Computed values

Task: estimate the PET-OMAD-S (machine-learned potential) result for trigonal HfTiNbN3 [P3m1, #156].
Answer: C44 195.9 GPa, Poisson's ratio νH in the Hill approximation 0.280, longitudinal wave velocity of the polycrystalline aggregate 6.962 km/s, transverse sound velocity vt of the polycrystalline aggregate 3.849 km/s and Debye temperature (elastic) 584.6 K

Task: estimate the DFT (r2SCAN) result for monoclinic CdAl4O7 [C2/c, #15] (-1.2% uniaxial strain along [100]).
Answer: V/N 12 Å³ per atom

Task: estimate the DFT-PBEsol result for orthorhombic ScVSi2 [Pmc21, #26] (+1.5% uniaxial strain along [001]).
Answer: DOS near EF (about ±0.2 eV) 0.373 states/eV per atom, total energy per atom referenced to zero strain 1.457 meV/atom and uniaxial stress (+ tensile, − compressive) 2.042 GPa

Task: estimate the DFT (r2SCAN) result for spinel Mg2GeO4.
Answer: crystal density 4.395 g cm⁻³, average distance from each atom to its closest neighbor 1.864 Å, lattice parameter a 8.242 Å and mean bond length between the Mg site and its 6 nearest neighbours 2.060 Å
As measured, Mg2GeO4 (Fd-3m) has a density of 4.389 g/cm³ (spinel, single crystal, 298 K) and a = 8.255 Å (spinel, high-pressure form).

Q: What does rigid-ion Morse (force field) give for orthorhombic MgZn2O3 [Cmc21, #36] (+1% biaxial strain in the (010) plane)?
A: The V/N is 12 Å³ per atom.

Q: What does PET-OMat-S (machine-learned potential) give for PtZr [Pm-3m]?
A: The V/N is 19 Å³ per atom.
Experiment gives it a volume of 18.13 Å³/atom (diffraction).

Task: estimate the PBE+D3(BJ) result for rhombohedral CdZnO2 [R3m, #160].
Answer: V/N 14 Å³ per atom

Q: What does MACE-MPA-0 (machine-learned potential) give for orthorhombic Fe2Co3Pt [Cmmm, #65]?
A: The V/N is 12 Å³ per atom.

Task: estimate the PBE+U result for orthorhombic GdPtGe2 [Immm, #71].
Answer: net spin moment 0.0 μB per atom

Q: What does PW91 give for monoclinic Cd2Sn6SSe5Te2 [Pm, #6] (on the lattice of Sn6Ge2SSe5Te2)?
A: The calculated electronic band gap is 0.5 eV.

Q: What does SCAN give for orthorhombic SbSBr [Pnma, #62]?
A: The calculated minimum direct energy gap is 2.007 eV.
In the lab, it shows an optical gap of 2.2 eV (approximate, light absorption).

Q: What does PBE+D3(BJ) give for 1T-PtSe2 [P-3m1] (at 0.5 GPa)?
A: The lattice parameter a is 3.768 Å, the cell parameter along the c axis is 4.777 Å, the crystal density is 9.979 g cm⁻³, the average distance from each atom to its closest neighbor is 2.525 Å, the min. Pt–1NN distance is 2.525 Å and the maximum distance from Pt to its first-shell neighbors is 2.525 Å.
In experiments on PtSe2 (1T, P-3m1) at ambient pressure, a = 3.728, c = 5.081 Å. In experiments on PtSe2 (P-3m1) at ambient pressure, the density is 9.53 g/cm³.

Q: What does optB88-vdW give for a sheet of Sn3PbS2Se2 (+0.75% biaxial strain in its plane)?
A: The calculated electronic band gap is 1.3 eV.

Q: What does rigid-ion Morse (force field) give for orthorhombic SrAl2TiO6 [Imm2, #44] (-1% biaxial strain in the (010) plane)?
A: The total energy per atom referenced to zero strain is 2.248 meV/atom and the mean biaxial stress (tension positive) is -3.480 GPa.

Task: estimate the SevenNet-l3i5 (machine-learned potential) result for hexagonal TiMo2C3 [P-6m2, #187].
Answer: V/N 10 Å³ per atom

Q: What does PBE+D3(BJ) give for monoclinic W3MoS2Te6 [Pm, #6]?
A: The DOS near EF (about ±0.4 eV) is 0.308 states/eV per atom.

Q: What does WC give for β1-Ni3Si (remark: doubtful)?
A: The DOS near EF (about ±0.2 eV) is 0.461 states/eV per atom.

Q: What does SevenNet-0 (machine-learned potential) give for IrPt3Ni4Si8 [Pm]?
A: The V/N is 14 Å³ per atom.

Task: estimate the PET-OMat-S (machine-learned potential) result for MnZnHf2O6 [R3].
Answer: modulus of rigidity (Hill average) 44.17 GPa, aggregate Young's modulus Y (VRH) 120.3 GPa, C11 273.5 GPa, C12 144.6 GPa, C13 83.47 GPa and C33 183.0 GPa

Task: estimate the DFT (r2SCAN) result for As2Pb2O7 [Fd-3m].
Answer: calculated electronic band gap 0.0 eV

Q: What does DFT-PBEsol give for monoclinic AgHgAsTe3 [Cc, #9] (remark: doubtful)?
A: The average electron effective mass is 0.19 m_e.

Task: estimate the r2SCAN+D3(BJ) result for trigonal AuCuSn2 [P3m1, #156] (-3.6% biaxial strain in the (0001) plane).
Answer: DOS near EF (about ±0.4 eV) 0.322 states/eV per atom

Task: estimate the DFT-PBEsol result for hexagonal HfSiC2 [P63mc, #186] (at 7.5 GPa) (remark: doubtful).
Answer: average electronic part of the relative permittivity 13.19 and zero-frequency electronic refractive index (directional average) 3.632

Task: estimate the MACE-MPA-0 (machine-learned potential) result for orthorhombic HfZrTa2O8 [Pmmm, #47].
Answer: E_form -3.1 eV/atom